First-principles data

AgCuHf (space group P4/nmm, #129) was studied in PET-OMat-S (machine-learned potential), where its volume equals 17.0 Å³ per atom. Within vdW-DF-C09, ordered Sn$_{0.125}$Ge$_{0.25}$Si$_{0.625}$ (space group I$\bar{4}$2m, #121) is found to have a volume of 22.9 Å³ per atom. Within DFT (r2SCAN), CdPb$_4$S$_3$Se$_2$ (space group I4mm, #107) is found to have a volume of 26.7 Å³ per atom. Within PET-OMAD-S (machine-learned potential), Au$_3$SbSe$_4$ (space group I$\bar{4}$2m, #121) is found to have a volume of 26.3 Å³ per atom. Within r2SCAN+rVV10, Ge$_2$Ru (space group C2/m, #12) ([100] axis strained uniaxially by -1%) is found to have a volume of 15.3 Å³ per atom. tetradymite-type Bi$_2$SeTe$_2$ was studied in MACE-MPA-0+D3(BJ) (machine-learned potential), where its volume equals 32.1 Å³ per atom. Au4Sn (space group I4/m) was studied in MACE-MPA-0 (machine-learned potential), where its volume equals 19.3 Å³ per atom. CoFe$_2$Ni$_2$Pt (space group P4mm, #99) (under biaxial strain of -1.6% in the (110) plane) was studied in HISS (remark: doubtful: it relaxed to a cell whose proportions differ from the given one's by over 8%), where its volume equals 13.0 Å³ per atom. Au2Ga (space group P63/mmc) was studied in PET-OMat-S (machine-learned potential), where its volume equals 19.8 Å³ per atom. When Au2Ga (Cmc21) is measured, the volume is 16.81 Å³/atom (diffraction). BiIn$_2$ScTe$_6$ (space group Cm, #8) was studied in HSE06+D3(BJ), where its volume equals 30.0 Å³ per atom. Within DFT (PBEsol), AlCuTe$_2$ (space group I$\bar{4}$2d, #122) (under biaxial strain of +3% in the (100) plane) is found to have a volume of 27.4 Å³ per atom. AsIrSb (space group P2$_1$/c, #14) was studied in DFT (PBEsol), where its volume equals 19.6 Å³ per atom. Ba$_2$LiNbO$_6$ (space group Fm$\bar{3}$m, #225) was studied in MACE-MPA-0 (machine-learned potential), where its volume equals 14.3 Å³ per atom. Within HSEsol, CaCo$_2$Ge$_2$Y (space group P$\bar{3}$m1, #164) is found to have a volume of 18.1 Å³ per atom. O$_2$Ti(B) ([001] axis strained uniaxially by +0.5%) was studied in DFT (r2SCAN), where its volume equals 11.9 Å³ per atom. Measurements on unstrained TiO2 (P42/mnm) find a volume of 10.38 Å³/atom (diffraction). I$_4$LiNa$_2$Tl (space group Cmmm, #65) (under biaxial strain of -0.5% in the (010) plane) was studied in DFT (r2SCAN), where its volume equals 34.4 Å³ per atom.